Calculated properties

* HfNbO4 (I-4m2): PET-OMAD-S (machine-learned potential) volume per atom 13.4 A^3/atom
* BiSb3S3Te3 (Cm): PBE+D3(BJ) volume per atom 27.5 A^3/atom
* LiCd3 (Pm-3m): DFT-PBE (remark: doubtful) volume per atom 20.8 A^3/atom
* ZnBi2Se4 (R-3m): PET-MAD-S 1.6+D3(BJ) (machine-learned potential) volume per atom 25.5 A^3/atom
* Sc2SnO5 (Cmcm): rigid-ion Morse (force field) volume per atom 13.4 A^3/atom
* ZrSi3O8 (Cmmm): DFT-PBEsol volume per atom 9.0 A^3/atom
* YMn6Sn3SiGe2 (P-6m2): MACE-MPA-0 (machine-learned potential) volume per atom 16.2 A^3/atom
* ZrHfTi2O8 (C222): DFT-PBE volume per atom 13.0 A^3/atom
* Ti2MoSi6 (C222): DFT-PBE volume per atom 14.0 A^3/atom
* LaSiGeTaO8 (I-4m2): DFT-PBEsol volume per atom 12.1 A^3/atom
* Si3C5 (P-43m): revPBE volume per atom 9.3 A^3/atom
* PtNiGe (Pmmn): DFT-r2SCAN volume per atom 13.9 A^3/atom
* ordered Sn0.375Si0.125Ge0.5 (Fmm2): DFT-PBE volume per atom 27.9 A^3/atom
* In2SeS (Pmn21): PET-OMat-S (machine-learned potential) volume per atom 27.9 A^3/atom
* InAlPAs (P3m1): PET-OMat-S+D3(BJ) (machine-learned potential) volume per atom 24.1 A^3/atom
* chalcopyrite CuInS2: DFT-PBE volume per atom 21.8 A^3/atom [experimental value: volume = 21.20 Å³/atom (diffraction)]
* B1 KCl: PET-OMAD-S (machine-learned potential) volume per atom 30.4 A^3/atom [experimental value: volume = 31.08 Å³/atom (298 K, diffraction)]
* NiCu5 (C2/m): DFT-PBEsol volume per atom 11.2 A^3/atom
* ordered Hf0.5Zr0.5As2 (Pmn21): MACE-MPA-0 (machine-learned potential) volume per atom 19.0 A^3/atom
* c-Si: DFT-PBEsol volume per atom 20.1 A^3/atom [experimental value: volume = 20.02 Å³/atom (298 K, diffraction)]
* Zr4CN3 (Pm-3m): rev-vdW-DF2 volume per atom 12.2 A^3/atom
* Sr3SnTi2O9 (Cmmm): DFT-PBE volume per atom 12.9 A^3/atom
* SeS2 (C2): PET-OMAD-S+D3(BJ) (machine-learned potential) (remark: doubtful: it relaxed to a cell whose proportions differ from the given one's by over 8%) volume per atom 20.7 A^3/atom
* MgSn2O3 (P21/m): PET-OMAD-S (machine-learned potential) (remark: doubtful: it relaxed to a cell whose proportions differ from the given one's by over 8%) volume per atom 16.9 A^3/atom